DFT results

Crystal  Symmetry  Case  Method  Bulk modulus [GPa]  measured
BaY2NiO5  P4/mbm  no spin  r2SCAN  155  -
TaBO4  I41/amd  -  r2SCAN  299  -
La3CuTiS7  P63  -  r2SCAN  64  -
HfNF  P21/m  -  r2SCAN  158  -
RuSi37  R3  -  r2SCAN  98  -
cubic double perovskite BYNO  -  -  r2SCAN  148  -
SrPd3  Pm-3m  -  r2SCAN  93  -
sodium fluoride  P63/mmc  -  r2SCAN  54  NaF (NaCl structure, Fm-3m): bulk modulus 46.5 GPa (298 K, adiabatic)
chalcopyrite NaPN2  I-42d  -  r2SCAN  143  -
mercuric fluoride  Fm-3m  -  r2SCAN  105  bulk modulus 94.4 GPa (powder, high-pressure X-ray diffraction)
LiGaSi2N4  I-4  -  r2SCAN  198  -
NaReN2  R3m  -  r2SCAN  197  -
PtSi39  I-4  -  r2SCAN  96  -
diamond cubic Si  Fd-3m  -  r2SCAN  97  bulk modulus 98.8 GPa (diamond)
ZnBe2O3  Cc  -  r2SCAN  191  -
Pt3B12S8  R-3m  -  r2SCAN  120  -
KScCl2F2  P4/mmm  -  r2SCAN  47  -
BPSe2S2  C2  -  r²SCAN+rVV10  40  -
GaAl3O6  R3  -  r2SCAN  251  -
Li2SrO2  P-3m1  -  r2SCAN  84  -